First-principles data

## AISe [P3m1]
PBE results
remark: doubtful
average electron speed at the Fermi level: 2.376 10⁵ m/s

## InAlO3 [R32], +0.8% (11-20) biaxial strain
HSE06@PBE results
calculated minimum direct energy gap: 4.418 eV

## CrNbN2 [R-3m]
LAK results
calculated bandgap: 0.00 eV

## Ti4AlSi3 [Pm]
r2SCAN results
electronic DOS in a window of about ±0.2 eV centered on the Fermi energy: 0.504 states/eV per atom

## CaZnO2 [P-4m2], -1.5% biaxial strain in the (001) plane
PBEsol results
remark: without LO-TO splitting
highest Γ-point phonon frequency: 475 cm-1

## AlMoPt2 [Pmm2]
MACE-MPA-0 (machine-learned potential) results
shear modulus (VRH average): 82.16 GPa
Young's modulus (Voigt–Reuss–Hill average): 221.8 GPa
Poisson's ratio from the Hill-averaged bulk and shear moduli: 0.350
longitudinal sound speed in the polycrystalline material: 5.005 km s⁻¹
speed of sound (shear waves, polycrystal): 2.405 km s⁻¹
Debye temperature ΘD from the average sound velocity: 326.5 K

## zirconium disulphide [P21/c], +0.75% [001] uniaxial strain
PET-OMAD-S (machine-learned potential) results
mean atomic volume: 19.9 A^3/atom

## B2 NiSi [Pm-3m]
PBE results
remark: without LO-TO splitting
highest Γ-point phonon frequency: 215 cm-1
expt.: NiSi (Pnma): highest zone-centre phonon = 398 cm⁻¹ (film, Raman scattering at room temperature)

## ScGe2SbS5 [P3m1]
HSE06 results
calculated bandgap: 1.08 eV

## ordered In0.25Al0.75As [P-4m2]
PBE results
lowest Γ-point phonon frequency excluding acoustic modes (imaginary reported as negative): 56.78 cm-1

## ZrVSi2 [Pmmm]
LDA results
formation energy from the elements: -0.40 eV atom⁻¹

## PtPd3GeSi3 [Pm]
PBEsol results
calculated bandgap: 0.00 eV

## TaSbO [C2/m]
PBEsol results
electronic DOS in a window of about ±0.4 eV centered on the Fermi energy: 0.485 states/eV per atom

## GaB3P4 [P-43m]
MACE-MPA-0 (machine-learned potential) results
mean atomic volume: 13.5 A^3/atom

## ordered MgS0.5Se0.5 [P-4m2]
PET-OMat-S+D3(BJ) (machine-learned potential) results
compression modulus: 54 GPa

## InGa3O6 [Cm], at 6 GPa
LDA results
remark: doubtful
orientationally averaged effective hole mass (harmonic average): 0.856 m0

## Ca2BiTaO6 [Pmm2]
PBE results
remark: without LO-TO splitting
highest Γ-point phonon frequency: 792 cm-1

## Pb3SiS8 [R-3m]
LDA results
mean atomic volume: 23.2 A^3/atom

## Ti3Bi [P63/mmc]
PBEsol results
mean atomic volume: 18.0 A^3/atom

## Sr2ZrTiO6 [P4mm]
PBE results
formation energy from the elements: -3.18 eV atom⁻¹

## tungsten(IV) selenide, freestanding sheet
PET-MAD-S 1.6 (machine-learned potential) results
average two-dimensional elastic modulus E2D: 108.3 N/m

## PbMg5S3Se3 [Cm], under 4 GPa pressure
r2SCAN results
mean atomic volume: 24.3 A^3/atom

## TiMo [Cmmm]
PBEsol results
mean atomic volume: 15.4 A^3/atom

## Sc2TaNbO8 [P2], -1.2% [100] uniaxial strain
LDA results
remark: doubtful
orientationally averaged effective hole mass (harmonic average): 2.671 m0